Simulation summary

orthorhombic Pb3Ge5 [Pmm2] (at the lattice parameters of Sn3Ge5) was studied in hybrid DFT (HSE06), where its calculated band gap equals 0.0 eV.

Cs2RbTlCl4 [I4/mmm] (+2% uniaxial strain along [001], other dimensions held) was studied in r2SCAN0, where its calculated smallest direct gap equals 5.981 eV, its energy relative to the unstrained cell equals 1.388 meV/atom and its uniaxial stress, positive in tension equals 0.661 GPa.

Within MS-B86bl, tetragonal AlAg5 [P4/mmm] is found to have a density of states within about 0.2 eV of the Fermi level of 0.285 states/eV per atom.

monoclinic ordered Ti2Si0.5Sn0.5 [C2/m] was studied in DFT (r2SCAN), where its electron-phonon coupling constant λ equals 0.407 and its electrons' mean free path at 300 K equals 3.474 nm.

TiSiO4 [I-4m2] was studied in DFT (PBEsol), where its energy of formation equals -2.9 eV/atom.

Within DFT (LDA), tetragonal SnZn2SiN4 [I-4] is found to have an elastic constant C13 of 149.5 GPa, an elastic constant C33 of 266.7 GPa, an elastic constant C44 of 137.7 GPa, a Poisson's ratio (Hill average) of 0.278, a longitudinal speed of sound in a polycrystal of 7.198 km/s and a transverse speed of sound in a polycrystal of 3.990 km/s.

monoclinic WScCa2O6 [C2/m] was studied in hybrid DFT (HSE06), where its energy of formation equals -2.9 eV/atom.

Within DFT (PBEsol), cubic AlCu [Pm-3m] (+2.4% (001) biaxial strain) is found to have a density of states within about 0.2 eV of the Fermi level of 0.293 states/eV per atom, a mean Fermi velocity of 9.366 10⁵ m/s and a mean in-plane stress, positive in tension of -1.424 GPa.

Within DFT (LDA), Sc2ZrIn [Pmm2] is found to have an energy of formation of -0.3 eV/atom.

Within hybrid DFT (HSE06), monoclinic silver metaphosphate [C2/m] (at the lattice parameters of AgAsO3) is found to have a calculated band gap of 2.2 eV.

orthorhombic CoIrRuNb [Pmmm] was studied in MGGAC, where its calculated band gap equals 0.0 eV.

orthorhombic HgTi [Pmma] was studied in hybrid DFT (HSE06), where its calculated band gap equals 0.0 eV.

Within DFT (r2SCAN), NaCuHgSnSe4 [I-4] is found to have a volume of 27 Å³/atom.

Within DFT (PBEsol), orthorhombic Al3Pd5 [Cmmm] is found to have a density of 9.012 g/cm³, a mean distance to the nearest neighbour of 2.555 Å, a lattice constant a of 6.936 Å, a lattice constant b of 11.29 Å, a lattice constant c of 2.885 Å and a mean distance from the Pd site to its first shell of neighbours of 2.788 Å. Experimentally, Al3Pd5 (Pbam) has a density of 9.073 g/cm³ (X-ray).

tetragonal ErSF [P4/nmm] was studied in HSE12s (remark: not the ground state), where its calculated band gap equals 0.0 eV.

KMnSe2 [I-4m2] was studied in PET-OMat-S (machine-learned potential), where its lowest optical phonon at the zone centre (negative if imaginary) equals 58.47 cm⁻¹.

Within WC, rhombohedral PtBaH2 [R-3m] is found to have a mean electron mass of 0.35 m_e.

Within PET-OMAD-S (machine-learned potential), tetragonal Ni2YSi2 [I4/mmm] (+2% (110) biaxial strain) is found to have an energy relative to the unstrained cell of 7.415 meV/atom and a mean in-plane stress, positive in tension of 4.030 GPa.

tetragonal AlZn2CuSe4 [I-42m] was studied in DFT (PBEsol) (remark: without LO-TO splitting), where its top optical phonon equals 345 cm-1.

rhombohedral ZrGe2N4 [R3m] was studied in DFT (PBEsol), where its bulk modulus equals 187 GPa.

cubic CoIrMnGe [F-43m] was studied in PBEsol+SOC, where its calculated band gap equals 0.0 eV.

rhombohedral TiMgSe3 [R-3] (at the lattice parameters of MgSiSe3) was studied in N12-SX, where its calculated smallest direct gap equals 1.458 eV.

InGa4P3Sb2 [R3m] (+3% biaxial strain in the (0001) plane) was studied in AM05, where its energy relative to the unstrained cell equals 17.21 meV/atom and its mean in-plane stress, positive in tension equals 3.661 GPa.

monoclinic antimony telluride [P21/m] was studied in hybrid DFT (HSE06), where its volume equals 35 Å³/atom. In the lab, Sb2Te3 (R-3m) shows a volume of 31.97 Å³/atom (302 K, diffraction).

Within r2SCAN+D3(BJ), monoclinic MoW3SO7 [Pm] is found to have a volume of 12 Å³/atom.

triclinic ordered MgSb1.25As0.75 [P1] was studied in DFT (r2SCAN), where its volume equals 32 Å³/atom.

Within HSE03, monoclinic NiZrSi [C2/m] is found to have a volume of 15 Å³/atom.

Within vdW-DF3-opt1, K2LaAgI6 [P-3m1] is found to have a mean electron mass of 0.52 m_e.

Within HISS+SOC, tetragonal Pb4S2SeTe [P4mm] (under uniaxial strain of +4.5% in the [100] direction, other dimensions fixed) (remark: doubtful: the gap is so narrow that the bands may be crossed or inverted) is found to have a calculated smallest direct gap of 0.561 eV.

Within GW (G0W0 from r2SCAN), monoclinic NaK2RbBr4 [P2/m] is found to have a calculated band gap of 7.0 eV.

β-gallium oxide (under uniaxial strain of -2.4% in the [100] direction) was studied in PET-MAD-S 1.6 (machine-learned potential), where its mean lattice thermal conductivity at 300 K equals 15.30 W/(m K) and its mean lattice thermal conductivity at 300 K with a single isotope of each element equals 15.45 W/(m K). Measurements on unstrained Ga2O3 (β, C2/m) find a thermal conductivity of 21 W/(m K).

tetragonal ZnAu3Hf2 [P4mm] was studied in hybrid DFT (HSE06) (remark: doubtful: it includes the strain energy of another functional's geometry), where its energy of formation equals -0.4 eV/atom.